V2Mo3O14 in P3 by DFT-HSE06 => theoretical least direct gap 3.43 eV
NaLu3Si2O9 in P21/c by DFT-HSE06 => theoretical least direct gap 5.76 eV
Hf1 O3 Sn1 in R-3 by DFT-HSE06 => theoretical least direct gap 4.40 eV
Au2 Si1 Te3 in Cc by r2SCAN+rVV10 => theoretical least direct gap 1.06 eV
Al2 O6 Se1 in P-31m by DFT-HSE06 => theoretical least direct gap 2.42 eV, theoretical band gap with spin-orbit coupling 2.42 eV
Ge2 O12 Re1 Tb3 in C2/c by DFT-r2SCAN (remark: 4f levels left out) => theoretical least direct gap 1.52 eV
B2 Ge1 O5 in P21 by DFT-HSE06 => theoretical least direct gap 5.98 eV, theoretical band gap with spin-orbit coupling 5.90 eV, density 3.63 g/cm³, energy above competing phases 52 meV/atom
Ag1 S2 Tl1 in I-42d by r2SCANh => theoretical least direct gap 0.38 eV, density 6.11 g/cm³, energy above competing phases -5 meV/atom
Br1 Cs6 I1 S8 Si2 Sr2 in P21 by DFT-HSE06 => theoretical least direct gap 4.08 eV, theoretical band gap with spin-orbit coupling 4.08 eV
As2 Mg2 Zn1 in I41/acd by DFT-HSE06 => theoretical least direct gap 1.58 eV
strontium zinc oxide in Pnma by DFT-r2SCAN => theoretical least direct gap 2.77 eV [experiment: SrZnO2 (Pnma): band gap 3.95 eV (nanostructure, optical absorption edge)]
Ca1 Dy2 N6 Ta2 W1 in C2221 by DFT-HSE06 (remark: 4f levels left out) => theoretical least direct gap 0.86 eV
Ba4 Bi2 Pt1 in I-42d by DFT-HSE06 => theoretical least direct gap 0.92 eV
CuTaCOF6 in P213 by r2SCAN+U+rVV10 => theoretical least direct gap 4.27 eV
TiO2 in Pbcn by DFT-HSE06 => theoretical least direct gap 3.63 eV, density 4.31 g/cm³, energy above competing phases 34 meV/atom [experiment: TiO2 (anatase, I41/amd): smallest direct gap 3.5 eV; TiO2 (rutile, P42/mnm): density 4.2 g/cm³ (293 K)]
Fe4 O7 Sr1 in P312 by DFT-HSE06 => theoretical least direct gap 3.28 eV
Bi2 S2 Te1 in R-3m by DFT-HSE06 => theoretical least direct gap 1.41 eV
Cs1 I2 K1 in P4/mmm by DFT-HSE06 => theoretical least direct gap 4.78 eV
Al1 N1 O1 Zn1 in Pmc21 by DFT-HSE06 => theoretical least direct gap 3.86 eV, density 4.59 g/cm³, energy above competing phases 9 meV/atom
half-Heusler ScPdBi in F-43m by DFT-HSE06 => theoretical least direct gap 0.58 eV
molybdenum trioxide in P31m by DFT-HSE06 => theoretical least direct gap 3.96 eV [experiment: MoO3 (orthorhombic alpha-MoO3, Pnma): smallest direct gap 3.2 eV (nanostructure, diffuse reflectance spectroscopy)]
BiSiSe3 in R-3 by DFT-HSE06 => theoretical least direct gap 1.30 eV
O13 Pb4 Sb1 Sn2 Ta1 in P21 by DFT-HSE06 => theoretical least direct gap 2.56 eV
Ac1 La1 O10 Tc2 in P-4m2 by DFT-HSE06 => theoretical least direct gap 3.10 eV, theoretical band gap with spin-orbit coupling 2.86 eV
Ag1 O2 Y1 in P63/mmc by DFT-HSE06 => theoretical least direct gap 4.35 eV
Ag1 As1 F6 Hg1 in P312 by DFT-HSE06 => theoretical least direct gap 2.60 eV, theoretical band gap with spin-orbit coupling 2.24 eV
Cr1 Cu1 S3 Sn1 in Pnma by DFT-HSE06 => theoretical least direct gap 1.44 eV
Cs3Rb5(SH)4I4 in P4 by DFT-HSE06 => theoretical least direct gap 4.35 eV, theoretical band gap with spin-orbit coupling 4.18 eV
O6 Pb2 Th1 Zr1 in P4bm by DFT-HSE06 => theoretical least direct gap 3.71 eV, density 8.17 g/cm³, energy above competing phases 57 meV/atom
SrNi6Al6TiO18 in R-3 by r2SCAN+U => theoretical least direct gap 2.53 eV
Sc1 Se1 Te3 Y1 in P-1 by DFT-HSE06 => theoretical least direct gap 1.10 eV
H4 Pd1 Sr1 in C2/c by r2SCAN+rVV10 => theoretical least direct gap 2.36 eV